First-principles data

compound, space group, case, experiment, theory, remark, result
YNbO4, P21/c, -, "YNbO4 (monoclinic fergusonite, C2/c): band gap 4.56 eV (powder, 300 K, diffuse reflectance)", DFT (PBEsol), -, theoretical bandgap 2.18 eV
HfNbS4, P-3m1, -, -, DFT-LDA, -, DOS within ~0.4 eV of EF 0.342 states/eV per atom
trigonal CdHgSTe, P3m1, "neutral antisite Cd on the Te sublattice (Cd(Te)), biaxially strained by +0.8% in the (0001) plane (ordered-cell indices), supercell of 36 atoms", -, HSEsol, -, theoretical max. energy gap near EF 0.224 eV; theoretical energy gap between occupied and unoccupied states 0.224 eV
rhombohedral ordered Hf0.6Ti0.4N, R-3m, "Zr at the Hf position (Zr(Hf)) (site 1 of 2), x_Zr = 16.7%", -, DFT (PBEsol), -, DOS within ~0.4 eV of EF 0.375 states/eV per atom
zincblende niobium nitride (110), -, 16.8 Å thick layer, NbN (phase not stated): work function 3.92 eV, r2SCAN meta-GGA, -, work function 4.08 eV
Ga4AlAs4Sb, P1, "neutral Sb-on-Ga antisite (site 1 of 4), 30-atom cell, from the pure elements", -, DFT (PBEsol), doubtful, defect formation enthalpy ΔHf 2.11 eV
monoclinic ordered InP0.2As0.8, Cm, "neutral interstitial Cu atom (Cu(i)), 30 atoms per supercell, pure elements as reference", -, SevenNet-0 (machine-learned potential), -, defect formation enthalpy ΔHf 1.06 eV
cubic lithium antimonide, -, "neutral interstitial H atom (H(i)), 32 atoms per supercell", -, PBEsol+D3(BJ), doubtful, net spin magnetic moment per cell 0.000 μ_B; maximum spin magnetic moment on a single atom 0.000 μ_B
triclinic cesium potassium thallium oxide (CsKTl2O2), P-1, -, -, r2SCAN+rVV10, doubtful: it includes the strain energy of another functional's geometry, ΔEf -1.11 eV/atom
SnZnSe2, R3m, -, -, DFT-LDA, -, theoretical bandgap 0.25 eV
NiAs-type titanium monosulfide (10-10), -, 11.3 Å thick layer, -, DFT (PBE), -, DOS within ~0.2 eV of EF 0.880 states/eV per atom
monoclinic strontium copper nitride (SrCu2N2), P2/m, -, -, DFT (PBE), without LO-TO splitting, highest optical phonon frequency at Γ 672 cm-1
monoclinic titanium platinum palladium silicide (Ti3Pt2Pd3Si8), Pm, "neutral missing Pt atom (v(Pt)) (11-fold site), 32 atoms per supercell", -, r2SCAN meta-GGA, -, DOS within ~0.4 eV of EF 0.472 states/eV per atom
ZrTiO4, Pc, "(010) surface, 5.0 Å film", -, WC, doubtful: it includes the strain energy of another functional's geometry, surface energy 0.88 J m⁻²
olivine-type Mn2SiS4, Pnma, "Al substituting for Mn (site 2 of 2), 1 in 8", -, DFT (PBE), -, net spin magnetic moment per cell 34 μ_B; maximum spin magnetic moment on a single atom 4.343 μ_B
hexagonal Mg-Au compound Mg3Au (0001), P6_3/mmc, 17.0 Å thick layer, -, revPBE+D3(BJ), doubtful: it includes the strain energy of another functional's geometry, surface energy 1.43 J m⁻²